First-principles data

Fe4W2O9 [Cc, No. 9] was studied in r2SCAN+U, where its computed least direct gap equals 1.41 eV.
double perovskite Sr2TmRuO6 was studied in DFT-HSE06 (remark: 4f levels left out), where its computed least direct gap equals 2.50 eV.
Within DFT-HSE06, AlPS4 [I222, No. 23] is found to have a computed least direct gap of 3.75 eV.
Within DFT-HSE06, K2TlBi2F10 [P4/mbm, No. 127] is found to have a computed least direct gap of 2.39 eV and a computed band gap with spin-orbit coupling of 2.40 eV.
Experimentally, TaIrGe (F-43m) has a band gap of 1.64 eV (cubic half-Heusler (LiAlSi-type), ceramic, 300 K, UV-vis diffuse reflectance). TaIrGe [F-43m] was studied in DFT-HSE06, where its computed least direct gap equals 2.48 eV and its computed band gap with spin-orbit coupling equals 1.58 eV.
AlMo4N8 [P-1, No. 2] (no spin) was studied in DFT-r2SCAN, where its computed least direct gap equals 0.31 eV.
Mg5MnV2O8 [Pm] was studied in r2SCAN+U, where its computed least direct gap equals 2.15 eV.
Be3AlN3 [P6_3/mmc, No. 194] was studied in DFT-HSE06, where its computed least direct gap equals 6.89 eV.
Within DFT-HSE06, B6P [Cmce] is found to have a computed least direct gap of 3.65 eV.
Within r2SCAN+rVV10, RuNb2O7 [C222_1, No. 20] is found to have a computed least direct gap of 0.42 eV.
Bi3NiO6 [P-1, No. 2] was studied in r2SCAN+U+rVV10, where its computed least direct gap equals 1.65 eV.
Y3BO3N2 [R3m] was studied in DFT-r2SCAN, where its computed least direct gap equals 3.75 eV.
Within DFT-HSE06, GdAsO3 [P6_3/mmc, No. 194] is found to have a computed least direct gap of 2.26 eV.
Within r2SCAN+rVV10, (AsF3)(BF3) [P-1, No. 2] is found to have a computed least direct gap of 6.13 eV.
AuBS2 [I-42d, No. 122] was studied in DFT-HSE06, where its computed least direct gap equals 2.71 eV.
Within r2SCAN+U, YCoMnF7 [Imma, No. 74] is found to have a computed least direct gap of 3.86 eV.